Calculations on Mn3FeGa4 (space group P4/mmm) with r2SCAN meta-GGA (remark: the magnetic order is undecided) yield a largest atomic moment of 3.40 μB, a magnetisation of 0.08 T, a size of the spin polarisation at Fermi level of 21 % and a lead of parallel spins over the best other order of -65 meV per magnetic atom.
With r2SCAN meta-GGA, we obtain for a (112̄)-oriented surface of Pd₇Te₃ (space group C2/m) an adsorption energy of O by r2SCAN of 1.71 eV, an adsorption energy of CO by r2SCAN of -1.59 eV and an adsorption energy of O less that of CO by r2SCAN of 3.308 eV.
Calculations on CaB₂C₆ (space group P6/mmm) with HSE06 hybrid DFT yield a density of 2.15 g/cm³ and an energy above competing phases of 42 meV/atom.
When GeS (Pnma) is measured, the smallest direct gap is 1.6 eV (single crystal, room-temperature absorption) and the band gap is 1.6 eV. Calculations on orthorhombic GeS (space group Pnma) with HSE06 hybrid DFT yield a theoretical least direct gap of 1.71 eV and a theoretical band gap with spin-orbit coupling of 1.71 eV.
Calculations on a (101)-oriented surface of Cu₃AsSe₂S₂ (space group C2) with the study of adsorption in HSE06 (starting from r²SCAN's structures) yield an adsorption energy of H by HSE06 of -0.91 eV, an adsorption energy of S by HSE06 of 0.35 eV and an adsorption energy of H less that of S by HSE06 of -1.26 eV.
With HSE06 hybrid DFT, we obtain for Mg2CdZnS4 (space group I-42m) a bulk modulus in HSE06 of 63 GPa, a shear modulus in HSE06 of 23 GPa and a Young's modulus in HSE06 of 61 GPa.
Calculations on a (0001)-oriented surface of CaCuAs (space group P6₃/mmc) with r2SCAN meta-GGA yield a surface energy of 1.11 J/m².
Calculations on a (010)-oriented surface of CaNiGa₄ (space group Cmcm) (NSP calculation) with r2SCAN meta-GGA yield a work function of 4.18 eV.
Calculations on CaAg₅In (space group I4̄m2) with the RPA on formation and cohesion (on r²SCAN's orbitals) (remark: from fcc In) yield a formation energy by the RPA of -0.17 eV per atom.
With r²SCAN (on a learned potential's structures, which DFT didn't relax again where its forces were small, with any size correction from that potential's own relaxations), we obtain for perovskite gadolinium scandate (remark: here with no correction for the supercell's size) a migration barrier for O by vacancies along the easiest path of 0.59 eV.
Calculations on LaW₄O₁₂ (space group Im3̄m) with r²SCAN+U yield a density of 7.71 g/cm³, an energy above competing phases of 32 meV/atom and a states at Fermi level of 0.20 per eV per atom.
Calculations on LiBiO₂ (space group Pbcm) with HSE06 hybrid DFT yield a theoretical band gap of 2.50 eV.
As measured, CaF2 (Fm-3m) has a smallest direct gap of 11.7 eV (fluorite, single crystal, Γ15-Γ1 interband transition, above exciton peak, reflection spectra) and a density of 3.18 g/cm³ (CaF2 type). Calculations on CaF₂ (calcium fluoride) (space group Fm3̄m) with PBE0 yield a theoretical least direct gap of 10.40 eV, a density of 3.18 g/cm³ and an energy above competing phases of -1396 meV/atom.
Calculations on a (201)-oriented surface of Ca₃In₂Ge₃ (space group Pnma) with r2SCAN meta-GGA yield a surface energy of 0.82 J/m².
Calculations on Ga₄SnO₈ (space group C2/m) with r²SCAN for the defects, against the other code's G0W0 band edges yield a p-type doping limit above G0W0's valence-band top of 2.74 eV and a n-type doping limit below G0W0's conduction-band bottom of 0.31 eV.
Calculations on Ba₃WO₆ (tribarium tungstate) (space group Fm3̄m) with HSE06 with spin-orbit coupling where it matters, at 300 K yield a density-of-states mass of the electrons in HSE06 of 1.66 mₑ.